DFT results

Compound; Space group; Functional; Volume [Å³/atom]; experiment
cadmium selenide (CdSe); P3₁21; r²SCAN; 25.3; CdSe (P63mc): volume = 28.05 Å³/atom (diffraction)